r²SCANh run on ScAlAs2 (I-42d) finished: net magnetization = 0.00 μB per atom
r2SCAN run on KGa (Pnma) finished: mean atomic volume = 35.9 Å³/atom
r2SCAN run on OsOF3 (Cc, no. 9) finished: calculated density = 6.96 g cm⁻³, E_compound − E_competing phases = 17 meV atom⁻¹, E_coh per atom = 4.46 eV/atom
r²SCAN+rVV10 run on MnBr2 (Pnnm, no. 58) finished: mean atomic volume = 25.7 Å³/atom
r2SCAN run on NaCa2Pt2 (Immm, no. 71) finished: mean atomic volume = 22.8 Å³/atom
r2SCAN run on CaMgMnN2 (P21/m, no. 11) finished: calculated density = 3.81 g cm⁻³, E_compound − E_competing phases = 45 meV atom⁻¹, E_coh per atom = 4.17 eV/atom
r²SCAN+rVV10 run on Ag5SbS4 (Cmc21, no. 36) finished: formation enthalpy = -0.17 eV/atom
r2SCAN run on CsSnCl3 (R3m, no. 160) finished: mean atomic volume = 35.6 Å³/atom [measured: CsSnCl3 (Pm-3m): volume = 33.35 Å³/atom (diffraction)]